Calculated properties

crystal	space group	system	functional	remark	result	experiment
La2S2Po	P-3m1	-	DFT (PBEsol)	-	computed largest gap near EF 1.583 eV; computed gap between the highest occupied and lowest unoccupied levels 1.583 eV	-
Bi2Sb2Se3Te3	-	I substituting for Se (3-fold site) in a sheet, 1 in 6	DFT (PBEsol)	-	computed largest gap near EF 0.390 eV; computed gap between the highest occupied and lowest unoccupied levels 0.000 eV	-
In6GaAlN8	Pm	point defect V_N^{0} (site 6 of 8), 32-atom cell	hybrid DFT (HSE06)	doubtful: the moment doesn't fit the electron count, so bands are partly filled on this k-mesh	computed largest gap near EF 1.471 eV; computed gap between the highest occupied and lowest unoccupied levels 0.000 eV; net spin magnetic moment per cell 0.750 μB; maximum local spin moment 0.092 μB	-
Se2S	P21	point defect V_Se^{0} (site 2 of 2), 48-atom cell	r2SCAN+D3(BJ)	-	computed largest gap near EF 0.734 eV; computed gap between the highest occupied and lowest unoccupied levels 0.734 eV	-
CaPb2SnTe4	P2/m	-	DD-PBE0	-	computed largest gap near EF 0.764 eV; computed gap between the highest occupied and lowest unoccupied levels 0.764 eV	-
ZnCrAlS4	Imma	Si substituting for Al, 1 in 4	HISS	doubtful: the moment doesn't fit the electron count, so bands are partly filled on this k-mesh	computed largest gap near EF 1.804 eV; computed gap between the highest occupied and lowest unoccupied levels 0.000 eV; net spin magnetic moment per cell 11.5 μB; maximum local spin moment 2.953 μB	-
silver pyrotungstate	P-1	vanadium-for-W substitution (5-fold site), 1 in 8	r2SCAN+SOC	-	computed largest gap near EF 1.750 eV; computed gap between the highest occupied and lowest unoccupied levels 0.000 eV	-
SnGe2Si5	I-42m	neutral Si-on-Ge antisite, 32-atom cell	vdW-DF-cx	-	computed largest gap near EF 0.459 eV; computed gap between the highest occupied and lowest unoccupied levels 0.459 eV	-
pyrite-type GeN2	-	point defect Cd_Ge, 1 in 8	hybrid DFT (HSE06)	-	computed largest gap near EF 2.429 eV; computed gap between the highest occupied and lowest unoccupied levels 0.000 eV	-
Pb3SeTe2	P-1	-	DFT (r2SCAN)	-	computed largest gap near EF 0.938 eV; computed gap between the highest occupied and lowest unoccupied levels 0.938 eV	-
B-V2O5	C2/c	-	PBE0-1/3	-	computed largest gap near EF 4.338 eV; computed gap between the highest occupied and lowest unoccupied levels 4.338 eV	V2O5 (Pmmn): band gap = 2.34 eV
tetragonal tungstia	P4/nmm	point defect Li_W, 12.5% Li	MS-B86bl	doubtful: a missing or small moment may come from starting with too little spin, or none	computed largest gap near EF 1.608 eV; computed gap between the highest occupied and lowest unoccupied levels 0.000 eV	WO3 (P21/c): band gap = 2.6 eV (n-type)
TiMo2S5Se	-	free-standing 2D crystal	hybrid DFT (HSE06)	-	computed largest gap near EF 1.014 eV	-
eulytine (bismuth orthosilicate)	-	point defect Cu_Si, 1 in 6	hybrid DFT (HSE06)	-	computed largest gap near EF 3.080 eV; computed gap between the highest occupied and lowest unoccupied levels 0.000 eV; net spin magnetic moment per cell 1 μB; maximum local spin moment 0.103 μB	undoped Bi4Si3O12 (I-43d): optical gap = 4.35 eV (single crystal, transmission cut-off wavelength)
K2CuVS4	Fddd	point defect As_S, 1 in 16	PBE0	-	computed largest gap near EF 1.856 eV; computed gap between the highest occupied and lowest unoccupied levels 1.856 eV; net spin magnetic moment per cell 1 μB; maximum local spin moment 0.347 μB	-
MgCN2	Pnma	S substituting for N (site 2 of 2), 1 in 16	r2SCAN+rVV10	-	computed largest gap near EF 1.491 eV; computed gap between the highest occupied and lowest unoccupied levels 1.491 eV	-
2H-copper aluminum dioxide	P63/mmc	point defect As_O, 1 in 16	DFT (r2SCAN)	-	computed largest gap near EF 0.899 eV; computed gap between the highest occupied and lowest unoccupied levels 0.000 eV	-
LiTiNO	Pmmn	point defect V_Li^{0}, 32-atom cell	hybrid DFT (HSE06)	-	computed largest gap near EF 2.163 eV; computed gap between the highest occupied and lowest unoccupied levels 0.000 eV	-
Ba2CuO2F	R-3m	point defect Mg_Cu, 1 in 7	r2SCAN+rVV10	-	computed largest gap near EF 1.516 eV; computed gap between the highest occupied and lowest unoccupied levels 0.485 eV	-
Sc4Cu4PO7	Cm	close pair	r2SCAN+rVV10	doubtful: the cells may differ in a second way, such as a distortion that only some of them made, so their differences needn't come from the stated change	computed largest gap near EF 1.156 eV	-
Cu2GaAlS2Se2	C2	point defect Hg_Cu (site 2 of 2), 1 in 10	hybrid DFT (HSE06)	-	computed largest gap near EF 1.676 eV; computed gap between the highest occupied and lowest unoccupied levels 0.000 eV	-
Cu2GeSeTe2	Cmc21	point defect V_Te^{0}, 36-atom cell	hybrid DFT (HSE06)	-	computed largest gap near EF 0.404 eV; computed gap between the highest occupied and lowest unoccupied levels 0.404 eV	-
Bi2STeI2	-	point defect Br_I (site 2 of 2) in a sheet, 1 in 12	SCAN	-	computed largest gap near EF 1.556 eV; computed gap between the highest occupied and lowest unoccupied levels 1.556 eV	-
Mg2AlBiO6	R3	point defect V_O^{0} (site 2 of 2), 40-atom cell	mBEEF	-	computed largest gap near EF 1.594 eV; computed gap between the highest occupied and lowest unoccupied levels 1.252 eV	-
Ca2PtO4	Pbam	point defect S_O (next to 2 Pt), 1 in 16	hybrid DFT (HSE06)	-	computed largest gap near EF 2.546 eV; computed gap between the highest occupied and lowest unoccupied levels 2.546 eV	-
PbCd3SeTe3	Pmm2	point defect Te_Se^{0}, 32-atom cell	DFT (PBEsol)	-	computed largest gap near EF 0.980 eV; computed gap between the highest occupied and lowest unoccupied levels 0.980 eV	-
ordered In0.5Ga0.5N	Pc	-	hybrid DFT (HSE06)	-	computed largest gap near EF 1.622 eV; computed gap between the highest occupied and lowest unoccupied levels 1.622 eV	In0.5Ga0.5N (alloy, wurtzite, P63mc): band gap = 1.75 eV (film, 295 K, optical absorption)
CuH3NCl	I213	-	hybrid DFT (HSE06)	-	computed largest gap near EF 3.664 eV; computed gap between the highest occupied and lowest unoccupied levels 3.664 eV	-
Y2Sc3InN6	P3m1	P substituting for N (site 2 of 6), 1 in 18	hybrid DFT (HSE06)	-	computed largest gap near EF 1.109 eV; computed gap between the highest occupied and lowest unoccupied levels 1.109 eV	-
ordered Ga0.75Al0.25Sb	P-4m2	point defect F_i^{0}, 32-atom cell	hybrid DFT (HSE06)	doubtful: a hybrid seldom loses a moment, so this one has probably kept a false state from its start	computed largest gap near EF 0.341 eV; computed gap between the highest occupied and lowest unoccupied levels 0.000 eV; net spin magnetic moment per cell 0.000 μB; maximum local spin moment 0.000 μB	-
ordered Hf0.75Zr0.25O2	Pmm2	point defect V_O^{0} (site 3 of 6), 24-atom cell	DFT (PBEsol)	-	computed largest gap near EF 2.473 eV; computed gap between the highest occupied and lowest unoccupied levels 1.142 eV	-
CuGaCl2I2	P1	point defect Se_Cl (site 1 of 2), 1 in 12	DD-r2SCANH	doubtful	computed largest gap near EF 2.810 eV	-